C6H9N5Pd (P-1): calculated and measured properties

### Volume
| source | value | notes |
|---|---|---|
| r²SCAN+rVV10 | 9.5 Å³/atom | calculated |
| HSE06+D3(BJ) | 9.779 Å³/atom | calculated |
| rVV10 | 9.755 Å³/atom | calculated |
| r²SCAN+D3(BJ) | 9.589 Å³/atom | calculated |
| measured | 10.02 Å³/atom | 150 K, diffraction |